DFT results

orthorhombic CsNa2P in Pmmn by PBEsol (remark: without LO-TO splitting) -> highest optical phonon frequency at Γ 225 1/cm
tetragonal Ba2GaO3Br in P4/nmm, on the lattice of Ba2InO3Br by r2SCAN+D3(BJ) (remark: without LO-TO splitting) -> highest optical phonon frequency at Γ 646 1/cm
Hf2GaN in P63/mmc, +0.5% uniaxial strain along [1-100] by r2SCAN (remark: without LO-TO splitting) -> highest optical phonon frequency at Γ 534 1/cm
Zr3N2 in R-3m, +2.4% uniaxial strain along [1-100] by PET-MAD-S 1.6 (machine-learned potential) (remark: without LO-TO splitting) -> highest optical phonon frequency at Γ 460 1/cm
ZrCu2Ga2 in I4/mmm by PBEsol (remark: without LO-TO splitting) -> highest optical phonon frequency at Γ 296 1/cm
MgSc4C2S in P-6m2 by PBEsol (remark: without LO-TO splitting) -> highest optical phonon frequency at Γ 533 1/cm
Ni2B in C2/m by PBEsol (remark: without LO-TO splitting) -> highest optical phonon frequency at Γ 694 1/cm
rhombohedral BaCN2 in R-3m by r2SCAN (remark: without LO-TO splitting) -> highest optical phonon frequency at Γ 2033 1/cm [experiment: BaCN2 (tetragonal, I4/mcm): highest zone-centre phonon = 1960 cm⁻¹ (powder, FT-IR)]
rhombohedral Zr2IrNi3 in R-3m by HSE06 (remark: without LO-TO splitting) -> highest optical phonon frequency at Γ 337 1/cm
Ta2WO8 in Cm, +2.25% biaxial strain in the (001) plane by PBEsol (remark: without LO-TO splitting) -> highest optical phonon frequency at Γ 887 1/cm
Ni6Ga4AlSn in I4/mmm by MACE-MPA-0 (machine-learned potential) (remark: without LO-TO splitting) -> highest optical phonon frequency at Γ 266 1/cm
rhombohedral BaSrSbCl in R3m by PET-MAD-S 1.6 (machine-learned potential) (remark: without LO-TO splitting) -> highest optical phonon frequency at Γ 137 1/cm
antiperovskite Ca3SnO in Pm-3m, -4.5% uniaxial strain along [111] by CHGNet 0.3.0 (machine-learned potential) (remark: without LO-TO splitting) -> highest optical phonon frequency at Γ 178 1/cm
Be2Cd2Se3Te in Pm by SG4 (remark: without LO-TO splitting) -> highest optical phonon frequency at Γ 489 1/cm
tetragonal In3N2P in I-4m2 by HSE06 (remark: without LO-TO splitting) -> highest optical phonon frequency at Γ 520 1/cm
anti-CdI2-type Ti2O by SevenNet-l3i5 (machine-learned potential) (remark: without LO-TO splitting) -> highest optical phonon frequency at Γ 386 1/cm
trigonal Hf4CN3 in P-3m1 by PET-OMat-S (machine-learned potential) (remark: without LO-TO splitting) -> highest optical phonon frequency at Γ 673 1/cm
rhombohedral InAl4P3Bi2 in R3m by PBEsol (remark: without LO-TO splitting) -> highest optical phonon frequency at Γ 414 1/cm
orthorhombic WB, +1% uniaxial strain along [001], other dimensions held by r2SCAN (remark: without LO-TO splitting) -> highest optical phonon frequency at Γ 645 1/cm
β-Co2P2O7 by r2SCAN (remark: without LO-TO splitting) -> highest optical phonon frequency at Γ 1152 1/cm
HfSnS4 in I-4 by PET-MAD-S 1.6+D3(BJ) (machine-learned potential) (remark: without LO-TO splitting) -> highest optical phonon frequency at Γ 381 1/cm
rhombohedral RbK2LaCl6 in R3, +4.5% uniaxial strain along [0001] by r2SCAN (remark: without LO-TO splitting) -> highest optical phonon frequency at Γ 241 1/cm
tetragonal AgCr2BiCl8 in I422 by PBEsol (remark: not the ground state; without LO-TO splitting) -> highest optical phonon frequency at Γ 313 1/cm
rock-salt TiN, +2% biaxial strain in the (111) plane by GFN1-xTB (tight binding) (remark: without LO-TO splitting) -> highest optical phonon frequency at Γ 270 1/cm